Computed values

tetragonal AlO4Zn3 (I-42m) by DFT-r2SCAN => r2SCAN resistivity of a square wire of width 8 nm at room temperature, including any spin-orbit correction 65.2 μΩ·cm, r2SCAN Drude scattering time τ of electrons at room temperature, including any SOC correction 9.7 fs, electrical resistivity due to phonon scattering at 77 K in the Ziman approximation, using r2SCAN with any correction for spin-orbit interaction 4.07 μΩ·cm, ħω_p (r2SCAN, incl. any SOC correction) 3.92 eV, temperature coefficient of the phonon-limited resistivity at room temperature (r2SCAN, with any spin-orbit correction) 0.407 % per K, r2SCAN electrical resistivity anisotropy ratio (max/min, including any SOC correction) 1.04
tetragonal As4BeMgSn2 (I-4) by DFT-HSE06 => calculated bandgap 1.3 eV
tetragonal CaSe4Y3 (I4/mmm) by r2SCAN+rVV10 => width of the transparency window above the lowest plasmon 0.08 eV, width of the spectral range with hyperbolic behavior 0.06 eV, C* 70, perceptual lightness L* 69, CIE a* 22, b* (yellowness/blueness) 66
monoclinic S2Sn (P2_1/c), (001) facet by r2SCAN+rVV10 => valence band maximum below the vacuum level 6.9 eV; vs experiment: S2Sn (2H polytype, hexagonal layered, P-3m1): ionisation energy = 6.44 eV (single crystal, (001) face, 300 K, XPS valence band and secondary electron cut-off)
ZrMoAl (Imma) by DFT-r2SCAN => cell volume per atom 18 A^3/atom
L21 InNi2Zr by Meep, on r2SCAN => 365 nm extinction ratio as a wire-grid polarizer 35.3 dB, pass-axis transmittance of the wire grid at 365 nm 64 %
tetragonal Cd4MgS5 (I-4) by phonons at Γ and the response to a field (r2SCAN+rVV10) => static dielectric constant used in AMSET 8.2, effective polar-mode energy Epo 38 meV
tetragonal PbTeY2 (P4/mmm) by r2SCAN+rVV10 => E_f -1.2 eV per atom
monoclinic OSc3Zr (Cm) by DFT-r2SCAN => G-modulus 49 GPa, Young's modulus E 124 GPa
α-P2Zn (P4_32_12) by DFT-r2SCAN => lattice thermal conductivity along the most conductive direction at room temperature (BTE, r2SCAN) 20.57 W/m-K
hexagonal InSc2 (P6_3/mmc) by DFT-r2SCAN => mass per unit volume 4.92 g/cc, energy relative to the most stable decomposition products -31 meV atom⁻¹, cohesive energy of the solid 3.96 eV per atom, DOS at EF 0.88 per eV per atom
triclinic N8Zr7 (P-1) by DFT-r2SCAN => cell volume per atom 13 A^3/atom
chalcopyrite As2MgSi by a photodiode's simulation (drift-diffusion, with HSE06's gap and carriers and r2SCAN's spectrum) (remark: for evenly absorbed light, since the calculation absorbs none) => photodiode 3 dB bandwidth 53.52 GHz, photocurrent density at saturation 21096.7 A/cm²
tetragonal GaMgO4V (P4_122) by Boltzmann equation in the hybrid HSE06 (remark: without scattering by spins) => κL,max/κL,min at room temperature (HSE06, BTE) 1.04, lattice thermal conductivity along the least conductive direction at room temperature (BTE, HSE06) 28.41 W/m-K, HSE06-BTE ⟨κl⟩ at room temperature 29.26 W/m-K, HSE06 mean lattice thermal conductivity κ_lat at room temperature including boundary scattering in 50 nm grains 9.2 W/m-K
BeHCl (Cmc21) by rev-vdW-DF2 => cell volume per atom 14 A^3/atom
orthorhombic CuNa2O2 (Immm) by r2SCAN+DMFT at 600 K with no U on the anions (remark: as a metal, which may be false) => ratio of DMFT to DFT optical spectral weight up to 0.5 eV 102 %, daylight transmittance at a film thickness of 10 nm from dynamical mean-field theory 62.9 %, DMFT solar absorptance of a flat metal surface 76 %, DMFT absorption coefficient at 633 nm 24.6 per μm, DMFT-calculated reflectivity R at λ = 633 nm 26 %, paramagnetic gap from the DMFT optics calculation 0.0 eV
orthorhombic In4PrRh (Cmcm), (010) facet by r2SCAN+rVV10 => workfunction 4.2 eV
AgCd2GaS4 (Pmn21) by Boltzmann equation in r2SCAN => average lattice thermal conductivity at room temperature from the Boltzmann transport equation with r2SCAN 1.98 W/m-K, smallest eigenvalue of the κL tensor at room temperature (r2SCAN-BTE) 1.85 W/m-K, lattice thermal conductivity anisotropy ratio κ_max/κ_min at room temperature (BTE, r2SCAN) 1.11, mean phonon Γ/ω at room temperature (r2SCAN BTE) 2.20 %, off-diagonal fraction κOD/κL at room temperature (BTE, r2SCAN) 5.19 %
cubic NSc2 (Fd-3m) by r2SCAN+rVV10 => E_f -1.5 eV per atom
CuMnBr4 (I-4) by DFT-HSE06 => calculated bandgap 1.8 eV
tetragonal NiO6Sr2W (I4/m) by r2SCAN+U with the gap of HSE06, with independent particles => imaginary part of the film's refractive index at 193 nm 1.55, n (film, λ = 193 nm) 1.66
Ca2Ti3O8 (C2/m) by Boltzmann equation in r2SCAN+U+rVV10 => off-diagonal share of the phonon thermal conductivity at room temperature in an r2SCAN+U BTE calculation 12.51 %, lowest directional κL at room temperature (r2SCAN+U, phonon BTE) 4.75 W/m-K, ratio of κph along the most conductive direction to that along the least conductive (300 K, Boltzmann equation, r²SCAN+U) 1.28, mean fractional linewidth ⟨Γ/ω⟩ at room temperature from the r2SCAN+U phonon Boltzmann equation 4.24 %, average lattice thermal conductivity at room temperature (dispersion-corrected r2SCAN+U) 5.3 W/m-K
Mn2CrSbO6 (P21/c) by r2SCAN+DMFT at 600 K with no U on the anions => DMFT absorption onset (α = 5 μm⁻¹) in the insulating state 2.6 eV, DMFT solar absorptance of a 200 nm film 19.1 %, DMFT absorption coefficient at 633 nm 0.0 per μm, DMFT-calculated reflectivity R at λ = 633 nm 15 %, PM-state gap in the DMFT optical-response calculation 2.1 eV
CdGa4As4S (Cm) by r2SCAN+rVV10 => net magnetization 0.0 μB/atom
SrTa2Os2 (I4/mmm) by DFT-r2SCAN => cell volume per atom 21 A^3/atom
tetragonal Al3Co4Ti (I4/mmm), (114) facet by DFT-r2SCAN => workfunction 4.6 eV
rhombohedral Li6MgPd12 (R-3) by r2SCAN+rVV10 => incompressibility 112 GPa
ZrAsTe (Immm), temperature: 600 by Boltzmann equation in r2SCAN+rVV10 (remark: without scattering by electrons; metallic, and in good metals electrons carry most of the heat; the lattice part leaves out scattering by electrons, so may be too high) => average lattice thermal conductivity at 600 K from the Boltzmann transport equation with r2SCAN 5.08 W/m-K, smallest eigenvalue of the κL tensor at 600 K (r2SCAN-BTE) 3.58 W/m-K, lattice thermal conductivity anisotropy ratio κ_max/κ_min at 600 K (BTE, r2SCAN) 2.06
rhombohedral Mg5N8Ta3 (R-3m) by r2SCAN, from the Fermi surface => average plasma frequency 3.31 eV
orthorhombic AlHf3N (Cmcm) by r2SCAN+rVV10, from the optical spectrum => Drude plasma frequency 3.98 eV
Tl3S2 (P21) by DFT-HSE06 => calculated smallest valence-to-conduction band separation at the same k-point 1.79 eV
tetragonal BC2Lu2 (I4/mmm) by the bands' velocities (r2SCAN, with PBEsol's spin-orbit correction) => ħω_p (r2SCAN, incl. any SOC correction) 4.13 eV